DFT results

| formula | symmetry | experiment | functional | result |
|---|---|---|---|---|
| Ru2LaAs2 | I4/mmm | a = 4.183, c = 10.59 Å (polycrystal) | DFT (PBE) | mass per unit volume 8.492 g cm⁻³; mean NN distance 2.617 Å; length of lattice vector a 4.205 Å; c 10.86 Å; mean bond length between the Ru site and its 4 nearest neighbours 2.442 Å |
| IrPdSi | P-62m | - | DFT (PBE) | mass per unit volume 12.52 g cm⁻³; mean NN distance 2.431 Å; length of lattice vector a 6.316 Å; c 3.762 Å; mean bond length between the Ir site and its 4 nearest neighbours 2.434 Å |
| NbZrSi4 | P2/c | - | DFT (PBEsol) | mass per unit volume 5.381 g cm⁻³; mean NN distance 2.570 Å; length of lattice vector a 4.897 Å; cell length b 8.751 Å; c 4.901 Å; lattice parameter β (conventional cell) 119.4 degrees |
| GeSb2Te4 | I-4m2 | GeSb2Te4 (stable, layered, R-3m): density = 6.467 g/cm³ (calculated from lattice parameters) | DFT (PBEsol) | mass per unit volume 6.385 g cm⁻³; mean NN distance 2.968 Å; length of lattice vector a 6.018 Å; c 11.87 Å; average first-shell bond length around the Te site 3.004 Å |